DFT results

| formula | symmetry | system | theory | remark | highest zone-center phonon [cm-1] | expt. |
|---|---|---|---|---|---|---|
| Cs2AuBr | P4/mmm | on the lattice of Cs2AuCl | HSE06 | without LO-TO splitting | 79 | - |
| orthorhombic Al<sub>3</sub>AsSb<sub>2</sub> | Imm2, No. 44 | - | PET-OMat-S (machine-learned potential) | without LO-TO splitting | 334 | - |
| hexagonal YTlSSe | P-6m2, No. 187 | - | PET-MAD-S 1.6 (machine-learned potential) | without LO-TO splitting | 276 | - |
| monoclinic TaPt<sub>5</sub> | C2/m, No. 12 | biaxially strained by +3% in the (001) plane, cell otherwise fixed | PBEsol | without LO-TO splitting | 161 | - |
| Ba3AlO4F | I4/mcm | - | HSE06 | without LO-TO splitting | 700 | - |
| cesium silver bismuth chloride double perovskite | Fm-3m, No. 225 | under biaxial strain of -1.6% in the (001) plane | r²SCAN | without LO-TO splitting | 286 | unstrained Cs2AgBiCl6 (Fm-3m): highest zone-centre phonon = 280 cm⁻¹ (single crystal, Raman spectroscopy at 532 nm) |
| orthorhombic antimony(III) fluoride | Ama2, No. 40 | - | MACE-MPA-0+D3(BJ) (machine-learned potential) | without LO-TO splitting | 551 | - |
| orthorhombic Ra<sub>3</sub>SrSe<sub>4</sub> | Cmmm, No. 65 | cell parameters taken from Ra<sub>3</sub>SrS<sub>4</sub> | r²SCAN | without LO-TO splitting | 161 | - |
| orthorhombic Cs<sub>3</sub>H<sub>2</sub>F | Immm, No. 71 | biaxially strained by +1.5% in the (001) plane, cell otherwise fixed | PBEsol | without LO-TO splitting | 597 | - |
| cubic LiCaIrH<sub>6</sub> | F-43m, No. 216 | - | HSE06 | without LO-TO splitting | 2116 | - |
| orthorhombic Au<sub>2</sub>HgSiSe<sub>2</sub>Te<sub>2</sub> | Fmm2, No. 42 | - | PBEsol | without LO-TO splitting | 349 | - |
| triclinic BaCu<sub>2</sub>GeS<sub>3</sub>Se | P1, No. 1 | under biaxial strain of -2% in the (100) plane | r²SCAN | without LO-TO splitting | 389 | - |